[PBE] vanadium(IV) oxide(R), (001) facet, 7.1 Å film: mean nearest-neighbour (NN) spacing = 1.836 Å, extent of the slab's atomic coordinates along the surface normal = 5.666 Å, separation of the closest pair of atoms = 1.772 Å
[PBEsol] orthorhombic HfZr₂N₃ (Immm), (001) facet, 19.3 Å film: surface energy σ = 2.8 J m⁻²
[PET-OMAD-S (machine-learned potential)] monoclinic AlB₅N₆ (Cm), nanosheet, 1 layer (remark: doubtful: it includes the strain energy of another functional's geometry): ΔHf = -1.1 eV per atom
[GLLB-SC] orthorhombic ordered SnS₀.₅Se₀.₅ (Amm2): calculated electronic band gap = 0.8 eV
[PBE] trigonal In₂GaSb₃ (P3m1), neutral Ga-on-In antisite defect (GaIn) (site 1 of 2), 24-atom cell: average displacement of first-nearest-neighbor atoms away from the defect site = -0.119 Å, largest displacement of a host atom = 0.134 Å
[PBE] rhombohedral GaInO₃ (R3c): volume = 12 Å3/atom [measured: GaInO3 (P63/mmc): volume 11.42 Å³/atom (diffraction)]
[PBE] Ga6AsP2Sb3 (P31m), (10-10) surface, 6.2 Å film: calculated electronic band gap = 0.5 eV
[rev-vdW-DF2] Ti2RuCu (P4/mmm): D(E) averaged from about 0.2 eV below to about 0.2 eV above EF = 0.983 states/eV per atom, average electron speed at the Fermi level = 2.572 10⁵ m/s